Calculated properties

## Cu3GePt4 (space group I4/mmm, no. 139)
r2SCAN results
incompressibility: 213 GPa

## CuGaCr4Te8 (space group F-43m)
r2SCAN results
incompressibility: 57 GPa

## WTc2Si (space group Fm-3m)
r2SCAN results
incompressibility: 304 GPa

## GaGe2Mg6 (space group Immm, no. 71)
r2SCAN+rVV10 results
incompressibility: 53 GPa

## Ga3SiCN3 (space group Pmn21)
r2SCAN results
incompressibility: 205 GPa

## AgAl2Y (space group R-3m, no. 166)
r2SCAN results
incompressibility: 91 GPa

## Ca2O4Si (space group Imma, no. 74)
r2SCAN results
incompressibility: 134 GPa
experimental value: Ca2O4Si (P21/c): bulk modulus 103 GPa (powder)

## LiNbO3-type MnO3Ti
r2SCAN+U results
incompressibility: 172 GPa
experimental value: bulk modulus 158 GPa (LiNbO3 type, MnO3Ti II)

## Ni5SbTe2 (space group I4/mmm)
r2SCAN+rVV10 results
incompressibility: 50 GPa

## Bi3CaTh2 (space group Immm, no. 71)
r2SCAN+rVV10 results
incompressibility: 61 GPa

## MnO6PtSe (space group P-31c, no. 163)
r2SCAN+U results
incompressibility: 144 GPa

## Ta8Ru (space group I4/mmm)
r2SCAN+rVV10 results
incompressibility: 221 GPa

## Ag2Ba2Sn (space group C2/c, no. 15)
r2SCAN results
incompressibility: 37 GPa

## SrLaMgRuO6 (space group Pc)
r2SCAN results
incompressibility: 149 GPa

## Ti4CN3 (space group I4/mmm)
r2SCAN results
incompressibility: 287 GPa

## βII-FeLi2O4Si
r2SCAN+U results
incompressibility: 98 GPa